{"compound": "Tl3GeTe3", "space_group": "R-3", "system": "temperature: 300", "method": "Boltzmann equation in r2SCAN+rVV10", "mean lattice thermal conductivity at 300 K by the Boltzmann equation in r2SCAN [W/(m K)]": 0.25, "lattice thermal conductivity in its worst direction at 300 K by the Boltzmann equation in r2SCAN [W/(m K)]": 0.21, "ratio of the best direction's lattice thermal conductivity to the worst's at 300 K by the Boltzmann equation in r2SCAN": 1.30, "mean width of the phonons, as a share of their frequency, at 300 K by the Boltzmann equation in r2SCAN [%]": 6.87, "share of the lattice thermal conductivity that is tunnelling between modes at 300 K by the Boltzmann equation in r2SCAN [%]": 39.27}
{"compound": "Zr3Mo3SiC5", "space_group": "P63mc", "method": "r2SCAN", "magnetic moment [μB per atom]": 0.00}
{"compound": "Bi2O3", "space_group": "Fd-3m, #227", "method": "r2SCAN", "volume [Å³ per atom]": 18.1, "experimental value": "Bi2O3 (P-421c): volume = 16.91 Å³/atom (diffraction)"}
{"compound": "Sc3AlO", "space_group": "Pm-3m, #221", "system": "spin-orbit: if heavy", "method": "isotropic Eliashberg theory in r2SCAN", "superconducting temperature by isotropic Eliashberg theory in r2SCAN, with any correction for spin-orbit coupling [K]": 0.5}
{"compound": "Be3Si2O7", "space_group": "P21, #4", "method": "r2SCAN", "volume [Å³ per atom]": 9.0}
{"compound": "CsCuO", "space_group": "I41/acd, #142", "system": "temperature: 300", "method": "Boltzmann equation in r2SCAN+U", "mean lattice thermal conductivity at 300 K by the Boltzmann equation in r2SCAN+U [W/(m K)]": 0.49, "lattice thermal conductivity in its worst direction at 300 K by the Boltzmann equation in r2SCAN+U [W/(m K)]": 0.43, "ratio of the best direction's lattice thermal conductivity to the worst's at 300 K by the Boltzmann equation in r2SCAN+U": 1.40, "mean width of the phonons, as a share of their frequency, in r2SCAN+U at 300 K [%]": 7.5, "share of the lattice thermal conductivity that is tunnelling between modes in r2SCAN+U at 300 K [%]": 48}
{"compound": "Y5Si2Sb2", "space_group": "Cmce, #64", "system": "(100) facet", "method": "r2SCAN", "work function [eV]": 4.15}
{"compound": "wollastonite (CaSiO3)", "space_group": "P-1, #2", "method": "r2SCAN", "density [g/cm³]": 2.91, "energy above competing phases [meV/atom]": -28, "cohesive energy [eV/atom]": 6.33, "experimental value": "density = 2.915 g/cm³ (wollastonite, triclinic)"}
{"compound": "Mg3In2GaAs3Se3", "space_group": "P3m1, #156", "method": "HSE06", "magnetic moment [μB per atom]": 0.00}
{"compound": "Tl2AgAl3Si3O12", "space_group": "P3, #143", "method": "r2SCAN", "formation energy [eV per atom]": -2.63}
{"compound": "La2HgThO6", "space_group": "R-3m, #166", "method": "r2SCAN", "volume [Å³ per atom]": 17.5}
{"compound": "NaHoSe2", "space_group": "R-3m, #166", "system": "carriers: electrons", "method": "full matrix elements in PBEsol, on HSE06's bands", "electron mobility from full matrix elements [cm²/(V s)]": 51}
{"compound": "AgCuCo2O4", "space_group": "R-3m, #166", "method": "r2SCAN+U", "shear modulus [GPa]": 65, "Young's modulus [GPa]": 175}
{"compound": "Ti2W", "space_group": "P-3m1, #164", "method": "r2SCAN+rVV10", "magnetic moment [μB per atom]": 0.00}
{"compound": "Te2Se", "space_group": "C2, #5", "method": "r2SCAN+rVV10", "calculated band gap [eV]": 0.53}
{"compound": "Tl3InSb2Te2Se4", "space_group": "P-3m1, #164", "method": "r2SCAN", "bulk modulus [GPa]": 39}